LaZnAsO in R-3m, #166; HSE; calculated E_gap 1.69 eV [experiment: LaZnAsO (tetragonal ZrCuSiAs-type, P4/nmm): band gap = 1.5 eV (quoted from earlier work)]
Sr6Bi2Te3 in C2/m, #12; r2SCAN+rVV10; calculated E_gap 0.42 eV
Bi2ThO5 in C2/m; r2SCAN+U; calculated E_gap 2.42 eV
Rh2O3(II)-type gallium(III) oxide; HSE; calculated E_gap 4.30 eV [experiment: Ga2O3 (β, C2/m): band gap = 4.6 eV]
magnesium orthogermanate in Fd-3m, #227; an optimally tuned hybrid with spin-orbit coupling; calculated E_gap 6.68 eV [experiment: Mg2GeO4 (spinel, Fd-3m): optical gap = 5.1 eV (film, spectroscopic ellipsometry)]
Cr2Ge3O12 in P21/c; HSE; calculated E_gap 1.59 eV
MgAlSbTe in Pca2_1, #29; r2SCAN+rVV10; calculated E_gap 2.12 eV
K2CuVS4 in Fddd, #70; HSE; calculated E_gap 1.86 eV
Cs3Ir2Ge2 in I4/mmm, #139; r2SCAN+rVV10; calculated E_gap 0.00 eV
KNa2Mg2F7 in I4/mmm, #139; HSE; calculated E_gap 8.59 eV
ScGaAl2S6 in R3m, #160; HSE06+D3; calculated E_gap 2.46 eV
K4Ag2Se in I-42d; r2SCAN+rVV10; calculated E_gap 1.45 eV
TiVO4 in P2_1/m, #11; HSE; calculated E_gap 2.33 eV
LaMgSiO4F in C2/c; HSE; calculated E_gap 7.17 eV
full-Heusler MnCo2As; r²SCAN; calculated E_gap 0.00 eV
Cu3O2(O2) in P-1, #2; r2SCAN+U+rVV10; calculated E_gap 1.23 eV